LDA predicts that tetragonal AcSTe3 in P4/nmm has a cell volume per atom of 29.5 Å³ per atom.

r2SCAN predicts that orthorhombic niobyl phosphate in Imm2 has a cell volume per atom of 12.0 Å³ per atom. Experiment gives NbO(PO4) (P4/n) a volume of 11.97 Å³/atom (298 K, diffraction).

r2SCAN gives tetragonal rubidium perrhenate in I-4 a cell volume per atom of 18.0 Å³ per atom.

vdW-DF3-opt2 predicts that monoclinic gold(III) phosphate in C2/c has a cell volume per atom of 13.9 Å³ per atom.

r2SCAN predicts that NaCuF4 in I4/mcm has a cell volume per atom of 12.0 Å³ per atom.

r2SCAN gives cubic cesium strontium iodide in Pm-3m a cell volume per atom of 53.1 Å³ per atom.

r2SCAN predicts that SrBeGe in P63/mmc has a cell volume per atom of 22.0 Å³ per atom.

r2SCAN predicts that cubic GeLiRh2 in Fm-3m has a cell volume per atom of 12.6 Å³ per atom.

PBE gives tetragonal AsNaRu in P4/nmm a cell volume per atom of 19.5 Å³ per atom.

r²SCAN+rVV10 gives ice XIc (water) a cell volume per atom of 9.8 Å³ per atom. Experiment gives H2O (R-3) a volume of 8.32 Å³/atom (diffraction).

r²SCAN+D4 gives orthorhombic F2GeS in Cmc2_1 a cell volume per atom of 20.0 Å³ per atom.

r²SCAN+rVV10 predicts that tetragonal CsMnSb in P4/nmm has a cell volume per atom of 33.2 Å³ per atom.

r2SCAN predicts that orthorhombic PSY in Pnma has a cell volume per atom of 20.0 Å³ per atom.

r2SCAN predicts that cubic Mo2ReV in Fm-3m has a cell volume per atom of 14.8 Å³ per atom.

r2SCAN predicts that triclinic La3Li3O12W2 in P1 has a cell volume per atom of 12.3 Å³ per atom.

PBEsol predicts that tetragonal LuO4Pa in I4_1/amd has a cell volume per atom of 12.3 Å³ per atom.

r2SCAN predicts that B2 YZn in Pm-3m has a cell volume per atom of 22.7 Å³ per atom. Experiment gives YZn (Pm-3m) a volume of 22.56 Å³/atom (diffraction).

PBE predicts that rhombohedral InN2Rb3 in R-3m has a cell volume per atom of 29.9 Å³ per atom.

r2SCAN predicts that hexagonal Cd5Ir in P-62m has a cell volume per atom of 19.0 Å³ per atom.

r²SCAN+rVV10 predicts that tetragonal Nb3Si2 in P4/mbm has a cell volume per atom of 15.8 Å³ per atom.

r²SCANh gives orthorhombic H4Li3Na in Cmmm a cell volume per atom of 9.5 Å³ per atom.

r2SCAN gives BiTaO4 in Cmc21 a cell volume per atom of 13.9 Å³ per atom. As measured, BiTaO4 (Pnna) has a volume of 13.72 Å³/atom (diffraction).

r2SCAN predicts that orthorhombic Pd5Ti in Cmmm has a cell volume per atom of 14.8 Å³ per atom.

r2SCAN gives rhombohedral B2N2Ti3 in R-3m a cell volume per atom of 9.1 Å³ per atom.